Calculated properties

Task: estimate the PET-OMAD-S (machine-learned potential) result for AuPO4 (space group C2/c) (remark: doubtful: it relaxed to a cell whose proportions differ from the given one's by over 8%).
Answer: G_VRH 13.63 GPa, VRH Young's modulus 35.19 GPa, Hill-averaged Poisson ratio 0.291, aggregate compressional wave velocity VP 2.888 km s⁻¹, transverse sound velocity vt of the polycrystalline aggregate 1.568 km s⁻¹ and Debye temperature from elastic constants 213.2 K

Q: What does rVV10 give for V4Se4BrCl3 (space group #8) (remark: doubtful)?
A: The direction-averaged hole mass mh (harmonic mean) is 2.825 m_0.

Task: estimate the LDA result for Ag2GeSiS4 (space group #42).
Answer: direction-averaged hole mass mh (harmonic mean) 0.616 m_0

Q: What does r2SCAN+D3(BJ)-ATM give for CsAcS2 (space group R-3m)?
A: The εs is 11.

Q: What does MACE-MPA-0 (machine-learned potential) give for WNi2 (space group P6/mmm) (remark: without LO-TO splitting)?
A: The maximum zone-center phonon frequency (no LO-TO splitting) is 281 cm-1.

Task: estimate the SCAN result for MnAuPt6 (space group #225) (remark: not the ground state).
Answer: average volume per atom 15 Å^3/atom

Task: estimate the HSE06 result for GaMgPt2 (space group #123) (on the lattice of Pt2AgGa).
Answer: computed band gap 0.0 eV

Task: estimate the PET-MAD-S 1.6 (machine-learned potential) result for TaLa2NaO6 (space group #14) (+2% uniaxial strain along [100]).
Answer: average volume per atom 14 Å^3/atom

Task: estimate the PBEsol result for BiVBaO6 (space group #149).
Answer: bulk modulus 83 GPa

Q: What does PBEsol give for AlRu3Ti4 (space group #123)?
A: The ΔEf is -0.6 eV per atom.

Q: What does HSE06 give for Ag2In (space group Cmcm) (-1.5% biaxial strain in the (001) plane)?
A: The lowest optical-branch frequency at the BZ center (negative for an imaginary mode) is 54.82 cm-1.

Task: estimate the PBEsol+D3(BJ) result for ZnHg2CdS4 (space group #160).
Answer: me* 0.06 m_0

Q: What does r²SCAN give for PbCaSr2Te4 (space group #10) (+1% uniaxial strain along [001])?
A: The εs is 18.

Task: estimate the SevenNet-0+D3(BJ) (machine-learned potential) result for GaIn3Se3S (space group #8) (+0.5% uniaxial strain along [001]).
Answer: E(ε) − E(0) 0.116 meV per atom and uniaxial stress (tension positive) 0.273 GPa

Q: What does BEEF-vdW give for antifluorite Li2O (+3% uniaxial strain along [001])?
A: The E(ε) − E(0) is 5.519 meV per atom and the uniaxial stress (tension positive) is 6.317 GPa.

Task: estimate the PBEsol result for TaAu5 (space group P-62m).
Answer: resistivity ρ at 300 K 14 uOhm cm

Task: estimate the HSEsol+SOC result for In3GaP4 (space group Pm).
Answer: computed Eg (direct) 1.318 eV
As measured, In0.75Ga0.25P (P63mc) has a band gap of 1.6 eV (nanostructure, 10 K, photoluminescence assigned to band-to-band emission).

Task: estimate the HISS result for MoV5 (space group #164) (-1.2% biaxial strain in the (0001) plane) (remark: doubtful: it relaxed to a cell whose proportions differ from the given one's by over 8%; without LO-TO splitting).
Answer: maximum zone-center phonon frequency (no LO-TO splitting) 311 cm-1

Task: estimate the PBEsol result for CdSe (space group #160) (-2% uniaxial strain along [1-100]).
Answer: average volume per atom 28 Å^3/atom
As measured, unstrained CdSe (P63mc) has a volume of 28.05 Å³/atom (diffraction).

Q: What does SCAN give for AlBiS2 (space group P2/c)?
A: The D(E) averaged from about 0.2 eV below to about 0.2 eV above EF is 0.108 states/eV per atom.

Task: estimate the rev-vdW-DF2 result for K2GeClBr3 (space group #71).
Answer: lowest optical-branch frequency at the BZ center (negative for an imaginary mode) 11.99 cm-1

Task: estimate the r²SCAN result for AlPtZr (space group #194).
Answer: D(E) averaged from about 0.2 eV below to about 0.2 eV above EF 0.591 states/eV per atom

Q: What does MACE-MPA-0 (machine-learned potential) give for ZnAg2GeTe4 (space group #121)?
A: The lowest optical-branch frequency at the BZ center (negative for an imaginary mode) is 34.54 cm-1.

Task: estimate the HSE06 result for TiGeN2O (space group Cc).
Answer: average volume per atom 15 Å^3/atom

Task: estimate the r²SCAN result for Zn4MgSe2Te3 (space group #160) (-1% uniaxial strain along [1-100]) (remark: without LO-TO splitting).
Answer: maximum zone-center phonon frequency (no LO-TO splitting) 305 cm-1

Task: estimate the PBEsol result for SnHgCu2S4 (space group #121) (+2% uniaxial strain along [110]).
Answer: E(ε) − E(0) 1.907 meV per atom and uniaxial stress (tension positive) 1.478 GPa

Task: estimate the HSE06 result for ScRbO2 (space group #194) (at 3 GPa).
Answer: lowest optical-branch frequency at the BZ center (negative for an imaginary mode) 72.16 cm-1

Task: estimate the PET-OMAD-S (machine-learned potential) result for GaP (space group #136).
Answer: bulk modulus 74 GPa
When GaP (zincblende, F-43m) is measured, the bulk modulus is 88 GPa.

Q: What does PBEsol give for Cu4W (space group #87)?
A: The bulk modulus is 201 GPa.

Q: What does rVV10 give for Li2H6S3O (space group #8)?
A: The me* is 0.54 m_0.

Q: What does PBEsol give for MgCsSb (space group #129)?
A: The me* is 0.28 m_0.

Q: What does PET-OMat-S (machine-learned potential) give for Cs2CaMgAs2 (space group P-4m2) (remark: without LO-TO splitting)?
A: The maximum zone-center phonon frequency (no LO-TO splitting) is 229 cm-1.